Simulation summary

CoCu (C2/m), (100) surface, 16.2 Å film by PBEsol => electron work function 4.97 eV
NbMoRu2 (P4/mmm) by PBE => density of states within about 0.4 eV of the Fermi energy 1.070 states/eV per atom
LuScGa2O6 (P-3m1) by PBE => theoretical bandgap 2.64 eV
In3GaSbP3 (R3m) by LDA => incompressibility 66 GPa
Al2PAs (R3m), Al-site In (next to 1 As and 3 P), 1 in 14 by PW91 (remark: doubtful: it includes the strain energy of another functional's geometry) => substitutional energy 0.71 eV
Sn2GeSi5 (P-42m), neutral Sn-on-Ge antisite defect, 32-atom cell, from the pure elements by PET-MAD-S 1.6 (machine-learned potential) => formation energy E_f 0.24 eV
cubic aluminium antimonide, (110)-oriented surface, 10.9 Å film by TPSS => E_vac − E_VBM 4.88 eV [experiment: ionisation energy 5.22 eV ((110) face)]
Hf2SnS6 (C2/m) by PBE+D3(BJ) => direction-averaged hole mass mh (harmonic mean) 0.651 m_0
PbSi3Sn4 (Cm) by PBEsol => theoretical bandgap 0.00 eV
Ta2WC3 (P21/m), neutral W-on-Ta antisite defect (site 2 of 2), 24-atom cell, from the pure elements by MACE-MPA-0 (machine-learned potential) => formation energy E_f 1.68 eV
CdHg2Te3 (Imm2), (010) surface, 6.9 Å film by PBEsol => E_vac − E_VBM 5.11 eV
FeSbS (P21/c) by HSE06 => theoretical bandgap 1.40 eV
Hf5CN4 (R-3m), neutral Hf vacancy (site 3 of 3), 30-atom cell, from the pure elements by PBE => formation energy E_f 4.57 eV
Janus SnSSe, atomically thin sheet, 1 layer by HSE06@PBE (remark: doubtful) => E_vac − E_VBM 6.44 eV
rock-salt MgSe (Fm-3m), (001) surface, 16.3 Å film by PW91 => E_vac − E_VBM 5.23 eV
chalcopyrite silver gallium disulfide, (110)-oriented surface, 6.0 Å film by PBE+D3(BJ) => electron affinity χ 4.14 eV
ScHfCu2 (P4/mmm) by PET-OMat-S (machine-learned potential) => mean atomic volume 17.1 A^3/atom
MgVF5 (C2/c) by HSE06 => net magnetic moment μ 0.29 Bohr magnetons per atom
GeSnSTe (Amm2), atomically thin sheet, 3 layers by HSE06 (remark: doubtful) => electron work function 4.56 eV
Ti2ZrCN2 (P3m1), (11-20)-oriented surface, 7.7 Å film by r2SCAN (remark: doubtful: it includes the strain energy of another functional's geometry) => surface energy γ 2.98 J m⁻²
TiFe3Co2 (Cmmm), (100)-oriented surface, 6.0 Å film by PBE (remark: doubtful) => electron work function 4.60 eV
HfZrN2 (P4/mmm), Zr-site W, under -0.8% of biaxial strain in the (001) plane, 1 in 8 by MS2 (remark: doubtful) => density of states within about 0.4 eV of the Fermi energy 0.301 states/eV per atom
α-trigermanium tetranitride, neutral N vacancy (site 4 of 4), 28-atom cell by LDA (remark: doubtful: the moment doesn't fit the electron count, so bands are partly filled on this k-mesh) => net spin magnetisation per cell 0.556 μB, largest single-site spin moment (m_max) 0.113 μB
NiPt (R-3m), (10-10) surface, 5.4 Å film by PBEsol => net magnetic moment μ 0.60 Bohr magnetons per atom
HfTiN2 (P-6m2) by MACE-MPA-0 (machine-learned potential) => E_f -1.73 eV/atom
Na4SSe (P4/mmm), (101) surface, 11.5 Å film by LAK (remark: doubtful: it includes the strain energy of another functional's geometry) => surface energy γ 0.30 J m⁻²
Sc4Se3Te3, neutral Se-on-Te antisite (3-fold site) in a sheet, 20-atom cell, from the pure elements by MACE-MPA-0 (machine-learned potential) => formation energy E_f -0.70 eV
InAlSb2 (P-4m2), neutral Al interstitial, 32-atom cell by PBEsol => max. displacement of host atoms 0.228 Å
YScGa2N4 (P2/m) by SevenNet-l3i5 (machine-learned potential) => E_f -0.89 eV/atom
orthorhombic molybdenum hemicarbide by LDA => lattice constant a 4.690 Å, lattice parameter b 5.966 Å, unit cell dimension c 5.149 Å [experiment: a = 4.731 Å (powder XRD, on the paper's own axes)]
indium metal (In), (111) thin film, about 10 Å thick, with Mg for the outermost In by LDA (remark: doubtful) => density of states within about 0.2 eV of the Fermi energy 0.374 states/eV per atom
TaNbW2Mo2 (Amm2) by PBE (remark: doubtful: it includes the strain energy of another functional's geometry) => E_f -0.05 eV/atom